formula & symmetry & case & method & cell volume per atom [Å³/atom] & observed \\
\hline
distorted antiperovskite Ca3AsN & - & - & r2SCAN+rVV10 & 21.1 & volume = 21.59 Å³/atom (diffraction) \\
tetragonal Sr2Ca2Bi2O & I4/mmm, tetragonal & - & r2SCAN & 28.7 & - \\
Zr3RhO & Cmcm & - & HSE06 & 16.6 & - \\
orthorhombic WRh & Pmma, orthorhombic & - & PBEsol & 14.4 & - \\
tetragonal PbC4O4 & I4/mcm, tetragonal & - & r2SCAN+rVV10 & 12.4 & - \\
rhombohedral Au3Si & R-3m, rhombohedral & spin polarization neglected & r2SCAN & 22.2 & - \\
orthorhombic CdGeAsP & I2_12_12_1, orthorhombic & - & r2SCAN & 23.8 & - \\
orthorhombic HoB & Cmcm, orthorhombic & - & optB86b-vdW & 17.4 & - \\
rhombohedral Fe3GaAl & R-3m, rhombohedral & - & r2SCAN & 13.7 & - \\
monoclinic Tm13In2 & C2/m, monoclinic & - & r2SCAN+rVV10 & 28.2 & - \\
cubic K2Pb2O3 & I2_13, cubic & - & r2SCAN+rVV10 & 20.8 & volume = 21.31 Å³/atom (diffraction) \\
tetragonal DyHg6 & P4/mmm, tetragonal & - & r2SCAN & 24.8 & - \\